Simulation summary

According to r2SCAN, As3Ti4 in I-43d has a formation energy of -1.0 eV per atom.
At the r²SCAN+rVV10 level, Rb2SbSe3Tl in P2_13 shows a formation energy of -0.9 eV per atom.
According to rev-vdW-DF2, PbS4Sb2 in R-3m has a formation energy of -0.4 eV per atom.
According to r2SCAN, Al2BaGe2 in I4/mmm has a formation energy of -0.5 eV per atom.
According to HSE06, Ba2SrAsN in Ama2 has a formation energy of -0.9 eV per atom.
At the optB86b-vdW level, SnIBr in Pnma shows a formation energy of -0.7 eV per atom.
At the PBEsol level, Cl6Na2RbTb in R3 shows a formation energy of -2.1 eV per atom.
At the r2SCAN level, Ag3AsBr6 in R-3 shows a formation energy of -0.4 eV per atom.
According to r²SCAN+rVV10, CuP3Si2 in Cc has a formation energy of -0.3 eV per atom.
According to r2SCAN, Cd2GeO6Si in R3 has a formation energy of -1.9 eV per atom.
According to r²SCAN+rVV10, Ba2HfSe2Te2 in Pbam has a formation energy of -1.8 eV per atom.
According to r2SCAN, NaAsF6 in Fm-3m has a formation energy of -2.6 eV per atom.
According to HSE06+D3, β-antimony sesquioxide has a formation energy of -1.3 eV per atom. Measurements on it find a formation enthalpy of -708.7 kJ/mol (298 K, assessed thermochemical value).
According to HSE06, GaAlN2 in P3m1 has a formation energy of -1.0 eV per atom.
According to r²SCAN+U, CoF4Li in Cmmm has a formation energy of -2.5 eV per atom.
At the r2SCAN level, Li3O2PS2 in Pca2_1 shows a formation energy of -1.8 eV per atom.